Calculated properties

With DFT-PBEsol, we obtain for a neutral La interstitial in LaCuAuGe2 (I-4m2) (25-atom cell, from the pure elements) a defect formation energy of 3.66 eV. With r2SCAN+D3(BJ), we obtain for a neutral vacant Mo site in CaMo2O4 (#63) (42-atom cell) a density of electronic states g(E) within roughly 0.4 eV on either side of the Fermi level of 0.353 states/eV per atom. With DFT-PBEsol, we obtain for a (10-10)-oriented surface of CaMg6Y2 (#191) (15.6 Å film) a calculated energy gap of 0.00 eV. With r2SCAN+D3(BJ)-ATM, we obtain for a neutral Ca antisite on the Mg site in CaMgZn2Al2 (#164) (36-atom cell, from the pure elements) a defect formation energy of -0.13 eV. Calculations on a neutral vacant N site (next to 6 Ta) in Ta3Nb2C2N3 (#156) (40-atom cell, from the pure elements) with hybrid DFT (HSE06) (remark: doubtful: it includes the strain energy of another functional's geometry) yield a defect formation energy of 3.47 eV. Calculations on FeSi-type RuSi (#198) with HSE12s yield a calculated maximum bandgap in the neighbourhood of the Fermi energy of 0.768 eV and a calculated electronic gap between occupied and empty levels of 0.768 eV. Experiment gives it a band gap of 0.31 eV (activated resistivity). Calculations on a neutral vacant Zn site (site 2 of 4) in ordered Hf0.25Zr0.75Zn2 (#156) (36-atom cell, from the pure elements) with hybrid DFT (HSE06) (remark: doubtful: it includes the strain energy of another functional's geometry) yield a defect formation energy of 1.96 eV. Calculations on Ru substituting for Ti in perovskite YTiO3 (Pnma) (1 in 8) with DFT (r2SCAN) yield a calculated maximum bandgap in the neighbourhood of the Fermi energy of 0.442 eV and a calculated electronic gap between occupied and empty levels of 0.000 eV. In experiments on undoped YTiO3 (Pnma), the band gap is 1.0 eV (Mott gap, approximate). Calculations on a (11-20)-oriented surface of Ba2NiP (#160) (8.2 Å film) with DFT (r2SCAN) yield a density of electronic states g(E) within roughly 0.2 eV on either side of the Fermi level of 0.486 states/eV per atom. With r2SCAN-L, we obtain for Cu-site Au in Ti2CuAl3 (#156) (1 in 4) a ΔE_sub of -0.60 eV. Calculations on CaSn2Br6 (#12) with rVV10 yield a formation enthalpy of -1.49 eV/atom. Calculations on an isolated sheet of MoTlOI4 (#5) (3 layers) with r2SCAN+rVV10 (remark: not the ground state) yield a cleavage energy of 0.28 J/m². Calculations on a neutral vacant Ti site (site 1 of 2) in ordered Hf0.2Ti0.8C (#12) (30-atom cell, from the pure elements) with rev-vdW-DF2 (remark: doubtful: it includes the strain energy of another functional's geometry) yield a defect formation energy of 8.97 eV. With DFT-PBEsol, we obtain for a (010)-oriented surface of Li3Tl2Br5 (#12) (8.3 Å film) an ionization energy of 6.19 eV. Calculations on Ta2Co (#140) with DFT (LDA) yield a density of electronic states g(E) within roughly 0.4 eV on either side of the Fermi level of 0.932 states/eV per atom. With DFT-PBEsol, we obtain for a neutral vacant Si site (site 5 of 7) in Si15C (#35) (32-atom cell, Si-rich) (remark: doubtful: a label or description may not fit the structure that was computed) a defect formation energy of 2.70 eV. Calculations on LaY3Lu2N6 (C2) with DFT-PBEsol yield a formation enthalpy of -1.75 eV/atom. Calculations on a (11-20)-oriented surface of PdNiIn3 (#164) (8.9 Å film) with DFT-PBEsol yield a WF of 4.42 eV. With hybrid DFT (HSE06), we obtain for ZrHf2Ta2Co (#119) (remark: doubtful) a largest atomic spin magnetic moment of 1.700 μ_B. With DFT (r2SCAN), we obtain for a (10-10)-oriented surface of TiNbGe (#189) (11.9 Å film) an average nearest-neighbor distance ⟨dNN⟩ of 2.605 angstrom, a film thickness t from the outermost nuclear positions of 10.34 angstrom and a min. internuclear distance of 2.523 angstrom. With DFT (r2SCAN), we obtain for a (110)-oriented slab of Sc2RuIr (about 9 Å thick, with Ag for the outermost Ir) a density of electronic states g(E) within roughly 0.2 eV on either side of the Fermi level of 0.561 states/eV per atom. With hybrid DFT (HSE06), we obtain for Cu substituting for Mg (site 4 of 4) in Mg2SeTe (Cm) (1 in 16) a calculated maximum bandgap in the neighbourhood of the Fermi energy of 2.108 eV, a calculated electronic gap between occupied and empty levels of 0.781 eV, a total spin moment per cell of 1 μ_B and a largest atomic spin magnetic moment of 0.415 μ_B. With DFT-PBEsol, we obtain for a neutral vacant S site (site 2 of 5) in MgZn5S5Se (#6) (24-atom cell) a calculated maximum bandgap in the neighbourhood of the Fermi energy of 1.495 eV and a calculated electronic gap between occupied and empty levels of 1.495 eV. Calculations on TlHgInCl6 (#149) with DFT (r2SCAN) yield an elastic stiffness constant C33 of 17.47 GPa, an elastic stiffness constant C44 of 7.72 GPa, a Poisson's ratio (Hill) of 0.372, a polycrystalline longitudinal sound velocity of 2.491 km s⁻¹, a vt (polycrystal) of 1.124 km s⁻¹ and an elastic-constant Debye temperature TD of 120.4 K.